With HSE06+D3, we obtain for Mg4CdTe5 (I4/m, no. 87) a volume of 25 Å³ per atom.
With DFT-r2SCAN, we obtain for Ta2PtS6 (P-3m1) a volume of 21 Å³ per atom.
Calculations on NbMo2O8 (P2_1/m, no. 11) with r2SCAN+rVV10 yield a volume of 13 Å³ per atom.
With DFT-HSE06, we obtain for Lu3TaV7SiO24 (P1, no. 1) a volume of 12 Å³ per atom.
Calculations on Sr4BiO7 (P2_1, no. 4) with r2SCAN+rVV10 yield a volume of 16 Å³ per atom.
With DFT-r2SCAN, we obtain for DyNiTl (P-62m, no. 189) a volume of 20 Å³ per atom.
Calculations on BiPtO (P4/nmm, no. 129) with r2SCAN+rVV10 yield a volume of 18 Å³ per atom.
Calculations on HgCdSi2As4 (Pc, no. 7) with DFT-r2SCAN yield a volume of 24 Å³ per atom.
With r2SCAN+rVV10, we obtain for CaSc4In2S8 (C2/m, no. 12) a volume of 23 Å³ per atom.
Calculations on Y2Co7 (R-3m, no. 166) with DFT-r2SCAN yield a volume of 14 Å³ per atom.
With r2SCAN+U, we obtain for Mg4Fe7Cr(SO4)8F8 (P-1, no. 2) a volume of 12 Å³ per atom.
With r2SCAN+rVV10, we obtain for orthorhombic GeS2 a volume of 25 Å³ per atom. Measurements on it find a volume of 24.82 Å³/atom (diffraction).
With DFT-r2SCAN, we obtain for MnTi2N3 (I4/mmm, no. 139) a volume of 9 Å³ per atom.
Calculations on Nd3Cu3Sb4 (I-43d, no. 220) with r2SCANh yield a volume of 23 Å³ per atom.
Calculations on TiB2 (I41/amd) with DFT-r2SCAN yield a volume of 8 Å³ per atom. When TiB2 (P6/mmm) is measured, the volume is 8.55 Å³/atom (diffraction).
Calculations on OsAs4 (P21/c) with r2SCAN+rVV10 yield a volume of 19 Å³ per atom.